CuAu-ordered AlGaAs2 by r2SCAN meta-GGA => average volume per atom 22.8 Å³ per atom
SrNiSn3 in I4mm by MS-B86bl => average volume per atom 24.6 Å³ per atom; vs experimental value: volume = 24.44 Å³/atom (diffraction)